YAgSe2 in #19 by r2SCAN meta-GGA -> volume 24.9 Å³ per atom
AgTaO(SeO3)2 in #63 by r2SCAN+rVV10 -> volume 13.7 Å³ per atom [experiment: volume 13.96 Å³/atom (293 K, diffraction)]
Ag3RuO4 in #91 by r2SCAN meta-GGA -> volume 13.3 Å³ per atom [experiment: volume 13.28 Å³/atom (293 K, diffraction)]
BaGa2SiSe6 in #1 by r2SCAN+rVV10 -> volume 26.2 Å³ per atom
V3Co in Pm-3n by r2SCAN meta-GGA -> volume 12.3 Å³ per atom
CuInMo2O8 in #15 by r2SCAN meta-GGA -> volume 11.4 Å³ per atom [experiment: volume 11.46 Å³/atom (diffraction)]
Er2Y5Pd2Te2 in Imm2 by r2SCAN meta-GGA -> volume 27.2 Å³ per atom
Ba2GeF8 in C2/m by r2SCAN meta-GGA -> volume 15.3 Å³ per atom
Ba3Fe3NbSi2O14 in P321 by r2SCAN+U -> volume 14.5 Å³ per atom
Ba3SrSi8O8N8 in #1 by r2SCAN meta-GGA -> volume 13.5 Å³ per atom [experiment: volume 13.40 Å³/atom (300 K, diffraction)]
Cr3S4-type FeTi2S4 in #12 by r2SCAN meta-GGA -> volume 16.9 Å³ per atom
BaCaGaF7 in #13 by r2SCAN meta-GGA -> volume 13.9 Å³ per atom
Ba3SrIr2O9 in C2/c by r2SCAN meta-GGA -> volume 15.4 Å³ per atom
CaAl2As2O7 in #155 by r2SCAN meta-GGA -> volume 14.4 Å³ per atom
TlGaSe2 (thallium gallium diselenide) in #140 by r2SCAN+rVV10 -> volume 25.8 Å³ per atom [experiment: volume 26.01 Å³/atom (diffraction)]
MoTe2 (molybdenum ditelluride) in #187 by r2SCAN+rVV10 -> volume 26.6 Å³ per atom [experiment: MoTe2 (P63/mmc): volume 24.96 Å³/atom (diffraction)]
Co2(OH)3Br in C2/m by r2SCAN+U -> volume 11.5 Å³ per atom
La2TeS2 in #164 by r2SCAN+rVV10 -> volume 30.1 Å³ per atom
NaAgO in #139 by r2SCAN meta-GGA -> volume 17.0 Å³ per atom [experiment: volume 17.43 Å³/atom (diffraction)]
HfGe(BO3)2 in #148 by r2SCAN meta-GGA -> volume 11.1 Å³ per atom
Rb3Sc2Cl9 in #167 by r2SCAN+rVV10 -> volume 27.2 Å³ per atom
YTeF in #129 by r2SCAN+rVV10 -> volume 20.5 Å³ per atom
KTe3O6F in #148 by r2SCAN meta-GGA -> volume 16.6 Å³ per atom [experiment: volume 16.26 Å³/atom (diffraction)]
ZnMn2SnO6 in #146 by r2SCAN+U -> volume 10.9 Å³ per atom